DFT results

Calculations on Pb4 S3 Se2 Sn1 in I4mm, No. 107 with LAK yield a calculated electronic band gap of 0.38 eV.
Calculations on Ag2Zn2AlGaTe6 in P1 with r²SCAN yield a calculated electronic band gap of 0.68 eV.
With HSE06, we obtain for B1 Cr2 In1 in P63/mmc, No. 194 a calculated electronic band gap of 0.00 eV.
When Ba1 In2 O4 (monoclinic, P21/c) at ambient pressure is measured, the band gap is 2.8 eV (powder, diffuse reflectance). With r2SCAN+D3(BJ), we obtain for Ba1 In2 O4 in Fd-3m, No. 227 (under 6 GPa pressure) a calculated electronic band gap of 2.38 eV.
With HSE06, we obtain for Ta3CN2 in Cm a calculated electronic band gap of 0.00 eV.
With HISS, we obtain for Bi1 In2 La1 Te4 in P2/m, No. 10 a calculated electronic band gap of 0.16 eV.
With RS-DDH, we obtain for Ca3 O9 Sc4 in R3, No. 146 a calculated electronic band gap of 6.52 eV.
Calculations on Cd1 Cu2 S2 Se2 Sn1 in Fmm2, No. 42 with HSE06 yield a calculated electronic band gap of 0.93 eV.